DFT results

InS, sheet, +4.5% uniaxial strain along a shortest lattice vector, other dimensions held | DFT (PBEsol) | calculated E<sub>g</sub>^dir: 1.596 eV
trigonal PbCd<sub>5</sub>SeTe<sub>5</sub> [P3m1, #156] | HSE06@PBE | calculated E<sub>g</sub>^dir: 1.074 eV
tetragonal Li<sub>2</sub>TiF<sub>6</sub> (lithium titanium fluoride) [P4<sub>2</sub>/mnm, #136] | DFT (PBE) | calculated E<sub>g</sub>^dir: 4.515 eV
Ruddlesden-Popper Ba<sub>2</sub>SnO<sub>4</sub> [I4/mmm, #139], (110) in-plane biaxial strain of +1.5% | PBE0@PBE | calculated E<sub>g</sub>^dir: 5.247 eV
tetragonal MgZnO<sub>2</sub> (magnesium zinc oxide) [P4/mmm, #123], +3% biaxial strain parallel to (001), zero out-of-plane strain | GW (G0W0@PBE) | calculated E<sub>g</sub>^dir: 3.823 eV; vs expt.: MgZnO2 (alloy, P63mc): band gap 4.5 eV (film)
tetragonal SnSiC<sub>2</sub> [P-4m2, #115] | PBE+D3 (remark: doubtful) | calculated E<sub>g</sub>^dir: 2.068 eV
Sn3GeSSe7, sheet, +1% biaxial strain in its plane | HSE06+D3(BJ) | calculated E<sub>g</sub>^dir: 1.292 eV
rhombohedral Zn<sub>7</sub>Se<sub>2</sub>Te<sub>5</sub> [R3m, #160] | revTPSS | calculated E<sub>g</sub>^dir: 0.710 eV
beta-NaS | DFT-LDA | calculated E<sub>g</sub>^dir: 1.098 eV
scheelite-type SrWO<sub>4</sub>, at p = 7.5 GPa | HSE06@PBE | calculated E<sub>g</sub>^dir: 6.339 eV
tetragonal La<sub>2</sub>ScAlO<sub>6</sub> (lanthanum scandium aluminum oxide) [P4/mmm, #123] | WC | calculated E<sub>g</sub>^dir: 2.872 eV
ordered InTe₀.₁₂₅S₀.₁₂₅Se₀.₇₅ [R3m], -1% biaxial strain parallel to (0001) | HSE06@PBE | calculated E<sub>g</sub>^dir: 1.109 eV
monoclinic HfZr<sub>3</sub>O<sub>8</sub> (hafnium zirconium oxide) [C2/m, #12], under uniaxial strain of -4.5% in the [010] direction | PBE0@PBE | calculated E<sub>g</sub>^dir: 6.218 eV
wurtzite BeTe, (0001) in-plane biaxial strain of +0.75% | GW (G0W0@PBEsol) | calculated E<sub>g</sub>^dir: 3.581 eV; vs expt.: unstrained BeTe (F-43m): smallest direct gap 4.2 eV
perovskite KZnF3 [Pm-3m], -0.75% uniaxial strain along [001] | DFT (PBEsol) | calculated E<sub>g</sub>^dir: 5.557 eV
trigonal GaB<sub>2</sub>As<sub>3</sub> [P3m1, #156], in the AlB<sub>2</sub>As<sub>3</sub> lattice | hybrid DFT (HSE06) | calculated E<sub>g</sub>^dir: 1.324 eV
SnSi3O8 [Cmmm], +2.4% uniaxial strain along [100], other dimensions held | revPBE+D3(BJ) | calculated E<sub>g</sub>^dir: 3.239 eV
orthorhombic HfZrTi<sub>2</sub>O<sub>8</sub> (hafnium zirconium titanium oxide) [C222, #21], (001) in-plane biaxial strain of +0.75% | B3LYP | calculated E<sub>g</sub>^dir: 4.056 eV
trigonal LaAgOS [P3m1, #156] | PW91 | calculated E<sub>g</sub>^dir: 0.260 eV
Ga4Al2P3Sb3 [P-4m2] | HSE06@PBE | calculated E<sub>g</sub>^dir: 0.854 eV
trigonal InGaAlN<sub>3</sub> (indium gallium aluminum nitride) [P3m1, #156] | HSE06@PBE | calculated E<sub>g</sub>^dir: 1.803 eV
Mo2SSe2Te [P3m1] | B3LYP | calculated E<sub>g</sub>^dir: 1.622 eV
rhombohedral Al<sub>2</sub>PAs [R3m, #160] | PBE+D3(BJ) | calculated E<sub>g</sub>^dir: 2.084 eV
Mg3Zn5O8 [Pm], Pm order with 54% unlike pairs | HSE06@PBE | calculated E<sub>g</sub>^dir: 3.466 eV